DFT results

Within optB86b-vdW, AgHgBr$_3$ (space group Cmc2$_1$) is found to have a computed bandgap of 0.70 eV.
Within r²SCAN, MgPd$_5$Hg$_2$ (space group Cmmm) is found to have a G of 40 GPa and an E of 110 GPa.
Ho$_6$NiBi$_2$ (space group P$\bar{6}$2m) was studied in r²SCAN, where its G equals 36 GPa and its E equals 91 GPa.
Interstitial Mg in Ag6SiO4(SO4) (space group I41/amd) was studied in the study of a defect (r²SCAN, against HSE06's band edges), where its ΔE$_f$ of the defect at midgap under optimal growth conditions for its formation equals 2.33 eV and its formation energy of the interstitial with the Fermi level at midgap, referenced to the pure element equals -3.47 eV.
Within B3LYP, PbCd11(CN2)12 (space group C2/m) is found to have a mean atomic volume of 14.1 Å³/atom.
The (100) surface of MgPd2Ag (space group I4/mmm) was studied in GGA-PBEsol, where its vacuum work function equals 4.48 eV.
Within the study of a defect (r²SCAN+rVV10, against HSE06's band edges), Fe on the P site (Fe$_{P}$) in PNF$_2$ (space group Cmc2$_1$) is found to have a ΔE$_f$ of the defect at midgap under optimal growth conditions for its formation of 6.38 eV.
Within r²SCAN, Tl$_3$Cu$_3$Ta$_2$S$_8$ (space group C2) is found to have a heat of formation of -0.79 eV/atom.
Within r²SCAN, the Ta$_2$Cr$_2$C$_3$ (101) surface (space group C2/m) is found to have a vacuum work function of 3.76 eV.
LaSc15In16O48 (space group R3) was studied in r²SCANh, where its magnetic moment per atom equals 0.00 μB/atom.
Within r²SCAN+U, Sr$_3$CdV$_{12}$O$_{32}$ (space group C2/m) is found to have an incompressibility of 65 GPa.
ZnSc$_2$S$_4$ (space group Fd$\bar{3}$m) was studied in r²SCANh, where its computed lowest direct bandgap equals 1.56 eV, its mass density equals 3.26 g/cc and its decomposition energy ΔE$_d$ (compound minus competing phases) equals 0 meV atom⁻¹. As measured, ZnSc2S4 (Fd-3m) has an optical gap of 2.1 eV (at 300 K, by optical measurement).
PdAl$_2$ (space group Fm$\bar{3}$m) was studied in r²SCAN, from the Fermi surface, where its mean intraband plasma frequency equals 8.55 eV.
the MoBe (041) surface (space group Cmcm) was studied in r²SCAN, where its vacuum work function equals 4.50 eV.
Within r²SCAN, Hf$_3$Pd$_3$Al$_2$ (space group P6$_3$/mcm) is found to have a heat of formation of -0.75 eV/atom.
wolframite-type InVO$_4$ was studied in r²SCAN, where its heat of formation equals -2.22 eV/atom.